| compound | symmetry | system | functional | remark | result | expt. |
|---|---|---|---|---|---|---|
| Hf3Zr3PtSb2 | #189 | ε_biax = +2% in the (0001) plane | hybrid DFT (HSE06) | - | volume per atom 22.0 Å³/atom | - |
| MnFePt4Ga2 | #123 | - | DFT-PBEsol | - | unit-cell edge length a 3.929 Å; length of lattice vector c 7.301 Å; crystallographic density Dx 15.18 g/cm^3; ⟨dNN⟩ 2.680 Å | - |
| C5RuSe5 | C2/c | - | DFT (r2SCAN) | - | hole effective mass (harmonic mean over directions) 1.064 m₀ | - |
| InGaTe2 | #156 | - | rev-vdW-DF2 | - | E_form -0.29 eV/atom | - |
| SnGeBi4Se8 | - | 2D form, biaxial in-plane strain ε = +1% | BLYP+D3(BJ) | doubtful | workfunction 5.42 eV | - |
| CuNbO3 | #148 | - | rMS-RPBEl | doubtful: it includes the strain energy of another functional's geometry | E_form -1.68 eV/atom | - |
| mercury sulfide | #156 | - | MGGAC | - | calculated direct gap Eg,dir 0.477 eV | HgS (α (cinnabar, hexagonal), P3121): band gap = 2.0 eV |
| CsCl-type LaIn | #221 | - | BEEF-vdW | - | E_form -0.51 eV/atom | - |
| PdNi4Cu4In3 | #156 | at p = 3 GPa | DFT-PBEsol | - | unit-cell edge length a 4.181 Å; length of lattice vector c 10.41 Å; crystallographic density Dx 9.906 g/cm^3; ⟨dNN⟩ 2.509 Å | - |
| C10H8Br2Cl2N2Pd | #2 | - | r2SCAN+D3(BJ) | - | volume per atom 13.7 Å³/atom | volume = 14.00 Å³/atom (150 K, diffraction) |
| Ti6C5S | #12 | - | DFT (r2SCAN) | - | minimum distance from Ti to its nearest neighbors 2.075 Å; distance from Ti to its farthest first-shell neighbor 2.378 Å | - |
| CaOF | C2/m | +1.2% biaxial strain in the (001) plane | DFT (r2SCAN) | - | calculated direct gap Eg,dir 4.604 eV | - |
| chromium nitride | #139 | ε_biax = +2% in the (110) plane | r2SCAN+rVV10 | - | total magnetic moment per atom 0.00 μ_B/atom | - |
| wurtzite cadmium oxide | - | uniaxially strained by +2% along [11-20] | PET-OMat-S (machine-learned potential) | - | volume per atom 17.1 Å³/atom | unstrained CdO (Fm-3m): volume = 12.94 Å³/atom (diffraction) |
| B1 cesium fluoride | - | - | hybrid DFT (HSE06) | - | calculated bandgap 7.26 eV | band gap = 9.9 eV |
| Cs2InH5 | #123 | uniaxially strained by +1% along [110] | DFT-PBEsol | - | volume per atom 21.0 Å³/atom | - |
| titanium diselenide | #160 | - | MVS | doubtful: the gap is so narrow that the bands may be crossed or inverted | calculated direct gap Eg,dir 0.775 eV | TiSe2 (P-3c1): band gap = 0.11 eV (film, 2 layers, 10 K, ARPES) |
| ScHfPd4Si2 | #38 | - | DFT (r2SCAN) | - | Debye temperature (elastic) 364.4 K | - |
| PuNTe | P4/nmm | +3% biaxial strain in the (001) plane, other dimensions held | DFT-PBEsol | - | ⟨dNN⟩ 2.585 Å; minimum distance from N to its nearest neighbors 2.252 Å; distance from N to its farthest first-shell neighbor 2.252 Å | - |
| GeSi2 | #156 | - | HSEsol | - | calculated bandgap 1.00 eV | - |
| In2B3P2Sb3 | #160 | - | DFT (r2SCAN) | - | volume per atom 21.4 Å³/atom | - |
| CdIn8 | #139 | - | AM05 | doubtful | density of states N(E) averaged over approximately EF ± 0.2 eV 0.418 states/eV per atom | - |
| Nb16CuPt | #65 | (010) plane strained biaxially by +2.4%, remaining dimensions unchanged | hybrid DFT (HSE06) | - | density of states N(E) averaged over approximately EF ± 0.4 eV 0.825 states/eV per atom; strain energy per atom 23.71 meV per atom; average in-plane normal stress (+ tensile, − compressive) 8.532 GPa | - |
| Tl4MoS4 | P-43m | - | AM05 | - | E_form -0.29 eV/atom | - |
| Zn3SSeTe | Imm2 | -1.5% uniaxial strain along [010] | DFT-PBEsol | - | electron effective mass m* 0.11 m₀ | - |
| Sc4AuAg2Cd | #166 | uniaxially strained by +2% along [0001] | DFT (r2SCAN) | - | mean ε_trans -0.481 % | - |
| HgMg7S6Se2 | #156 | - | DFT-PBEsol | - | median energy of optical excitations 6.144 eV | - |
| GaAlSe2 | P-6m2 | -3% biaxial strain in the (0001) plane | r2SCAN+D3(BJ) | - | volume per atom 23.6 Å³/atom | - |
| Ga2SnSi3O11 | P1 | - | r2SCAN+D3(BJ) | - | crystallographic density Dx 3.757 g/cm^3; ⟨dNN⟩ 1.684 Å; unit-cell edge length a 5.256 Å; b lattice parameter 5.298 Å; length of lattice vector c 9.400 Å; Ga-site bond length averaged over the 5 nearest neighbours 1.926 Å | - |
| C6F4I2 | #14 | - | r2SCAN+D3(BJ) | - | hole effective mass (harmonic mean over directions) 1.851 m₀ | - |
| Ga5N3P2 | #160 | - | DFT (r2SCAN) | - | unit-cell edge length a 3.449 Å; length of lattice vector c 42.75 Å; crystallographic density Dx 5.120 g/cm^3; ⟨dNN⟩ 2.047 Å; minimum distance from Ga to its nearest neighbors 1.949 Å; distance from Ga to its farthest first-shell neighbor 2.310 Å | - |
| δ-Al3Ni2 | P-3m1 | +1.5% shear strain between [1-100] and [0001] | DFT (r2SCAN) | - | density of states N(E) averaged over approximately EF ± 0.2 eV 0.238 states/eV per atom; strain energy per atom 0.916 meV per atom; stress in shear 1.489 GPa | - |